SnZnO$_3$ [Pnma] / B3LYP / theoretical lowest direct band-gap energy E$_{dir}$ 3.363 eV; vs experiment: SnZnO3 (R-3): band gap 3.7 eV (powder, optical absorption)
Cs [Im-3m] / DFT (PBE) / mean atomic volume 117.1 A^3/atom; vs experiment: volume 110.45 Å³/atom (5 K, diffraction)
NiPd$_5$Co$_{10}$ [Pm], +1% axial strain in the [001] direction / DFT (PBEsol) / a-axis length 4.430 Å / lattice parameter b 5.179 Å / lattice parameter c 8.327 Å / calculated density 10.26 g/cm3 / ⟨d$_{NN}$⟩ 2.455 Å / shortest bond length from Pd to its first coordination sphere 2.522 Å
InGa2P3 [Imm2], +1% biaxial strain in the (001) plane / GFN1-xTB (tight binding) / mean atomic volume 23.6 A^3/atom